DFT results

| formula | symmetry | functional | result | measured |
|---|---|---|---|---|
| PbThI6 | P-31c | r²SCAN+rVV10 | D_calc 5.62 g/cm³; formation energy ΔEcp relative to the most competing phases 39 meV per atom; cohesive energy of the solid 3.39 eV per atom | - |
| Cs2O3Sn2 | I4/mmm | G0W0 with spin-orbit coupling | calculated bandgap energy 3.3 eV | - |
| matlockite-type barium fluoroiodide | P4/nmm | HSE06 | average volume per atom 30 Å3/atom | volume 28.74 Å³/atom (diffraction) |
| MoO2 | Pbcn | r2SCAN | formation energy ΔEcp relative to the most competing phases 52 meV per atom; DOS at the Fermi level 0.28 per eV per atom | - |
| Cd2I3InTe2 | P3m1 | r²SCAN+rVV10 | D_calc 5.71 g/cm³; cohesive energy of the solid 2.41 eV per atom | - |
| RbAuH2 | I4/mcm | HSE06 | calculated bandgap energy 2.0 eV | - |
| As12IrRu3 | R-3 | r2SCAN | average volume per atom 19 Å3/atom | - |
| LiAlF4 | Imm2 | r2SCAN | average volume per atom 16 Å3/atom | - |
| Ge2Rb2Se5 | C2/c | r²SCAN+rVV10 | D_calc 4.09 g/cm³; formation energy ΔEcp relative to the most competing phases -24 meV per atom; cohesive energy of the solid 3.40 eV per atom | Ge2Rb2Se5 (phase not stated): density 4.04 g/cm³ (calculated from X-ray cell) |
| InSTl | P31m | r²SCAN+rVV10, harmonic | softest cell-doubling zone-boundary phonon in r2SCAN (imaginary frequencies given as negative) 7 cm^-1; max. phonon frequency at q = 0 (r2SCAN, without NAC) 203 cm^-1; upper limit of the r2SCAN phonon spectrum 233 cm^-1; most negative phonon frequency with r2SCAN+rVV10 (imaginary shown as negative, 0 if no mode is imaginary) -57 cm^-1; r2SCAN-calculated lowest optical vibrational frequency at Γ (minus sign for imaginary modes) -57 cm^-1 | - |
| thorium nitride chloride | P4/nmm | r²SCAN+D4 | average volume per atom 19 Å3/atom | - |
| SnTeTh | P4/nmm | r2SCAN | D_calc 8.84 g/cm³; formation energy ΔEcp relative to the most competing phases -124 meV per atom; cohesive energy of the solid 4.96 eV per atom; DOS at the Fermi level 0.21 per eV per atom | - |
| LiGa3Sb2Se2 | P-4m2 | r2SCAN | electron density-of-states effective mass 0.07 m_e; smallest principal value of the conduction-band effective mass tensor 0.07 m_e; electron effective mass in the heaviest direction 0.11 m_e; energy of the next band above the CBM at the same k-point, relative to the CBM 1.40 eV; valence-band DOS effective mass 1.26 m_e; hole effective mass in the lightest direction 0.30 m_e | - |
| AlCuF6K2 | I4/mmm | r2SCAN | average volume per atom 13 Å3/atom | - |
| Au4Ge4LiMg3 | P-43m | r2SCAN | D_calc 8.27 g/cm³; formation energy ΔEcp relative to the most competing phases 63 meV per atom; cohesive energy of the solid 3.33 eV per atom; DOS at the Fermi level 0.35 per eV per atom | - |
| BF7KSb | R3m | r²SCAN+rVV10 | total magnetic moment per atom 0.0 μB/atom | - |